First-principles data

With HSE06@PBE, we obtain for InAlP2(11-20) surface (space group No. 156) (18.0 Å thick layer) an IP of 5.67 eV.

Calculations on a thin film exposing the (11-20) face of MgZnO2 (parent-cubic {110} orientation, thickness of about 8 Å, with replacement of the outermost magnesium by tin) with PBEsol yield an electron affinity of 3.50 eV.

With SevenNet-0 (machine-learned potential), we obtain for SnGeSi6O16 (space group C2/m) a mean atomic volume of 8.8 Å3/atom.

With rVV10, we obtain for PbSnS2(010) surface (space group No. 38) (6.1 Å thick layer) (remark: doubtful: it includes the strain energy of another functional's geometry) a surface energy γ of 0.63 J/m^2.

Calculations on Ga3AlP2As2(010) surface (space group No. 8) (9.8 Å thick layer) with PET-OMAD-S (machine-learned potential) yield a surface energy γ of 0.77 J/m^2.

Calculations on Sn2GeS2Se4 (space group Cm) with PBE+D3(BJ)+SOC yield a computed Eg^dir of 0.446 eV.

With PBE, we obtain for a neutral Mo-on-Pt antisite (Mo_Pt) (site 2 of 4) in TaMoPt4Si6 (space group No. 6) (supercell size: 24 atoms) a density of states N(E) averaged over approximately EF ± 0.4 eV of 0.406 states/eV per atom.

Calculations on a neutral Sc-on-In antisite (Sc_In) in ScInN2 (space group No. 166) (28-atom host supercell, chemical potentials taken from the elemental phases) with PBE+rVV10L (remark: doubtful: it includes the strain energy of another functional's geometry) yield a formation enthalpy of -4.35 eV.

Calculations on Ca3Hg3As2P (space group No. 174) with PET-MAD-S 1.6 (machine-learned potential) (remark: doubtful: the cell and its end members may not have kept one structure) yield a ΔH_mix relative to CaHgP (P-62m) and CaHgAs (P-62m) of -3.799 meV/atom.

With PBE, we obtain for a neutral O interstitial in willemite-II Si3N4 (space group I-43d) (56-atom cell, N-rich) (remark: doubtful: it includes the strain energy of another functional's geometry) a formation enthalpy of 2.23 eV.

When AlN (F-43m) is measured, the smallest direct gap is 5.93 eV (film, spectroscopic ellipsometry). Calculations on the (11-20) surface of layered hexagonal AlN (space group P63/mmc) (9.9 Å film) with HSE06@PBE yield a computed Eg^dir of 3.222 eV.

Calculations on AlScO3 (space group C2/m) with PBE (remark: doubtful) yield a hole conductivity effective mass (directional harmonic mean) of 2.304 m₀.

Calculations on a neutral In-on-Ga antisite (site 1 of 2) in AlInGa2S6 (space group R3) (30-atom cell) with HSEsol (remark: doubtful) yield a computed largest energy gap near the Fermi level of 2.354 eV and a computed HOMO-LUMO gap of 2.354 eV.

Calculations on Cd3SSeTe(100) surface (space group No. 44) (6.6 Å thick layer) with PBE yield a surface energy γ of 0.27 J/m^2.

With MACE-MPA-0 (machine-learned potential), we obtain for Fe2PtNi3 (space group No. 123) a ΔHf of -0.06 eV/atom.

Calculations on zirconium titanate(010) surface (space group No. 18) (7.7 Å thick layer) with PBEsol (remark: doubtful: it includes the strain energy of another functional's geometry) yield a surface energy γ of 1.37 J/m^2.